Simulation summary

RuCuBr6 (space group C2/m)
functional: rev-vdW-DF2
remark: doubtful
volume: 26.3 Å³/atom

Sc3As2Se (space group P-3m1), +0.5% uniaxial strain along [11-20]
functional: r²SCAN
volume: 20.7 Å³/atom

Cd6S2SeTe3 (space group P3m1), +2% [0001] uniaxial strain
functional: Stillinger-Weber (force field)
volume: 29.9 Å³/atom

Ni2CuSn (space group P4/mmm)
functional: r²SCAN
volume: 12.9 Å³/atom
experiment: Ni2CuSn (Fm-3m): volume 13.05 Å³/atom (diffraction)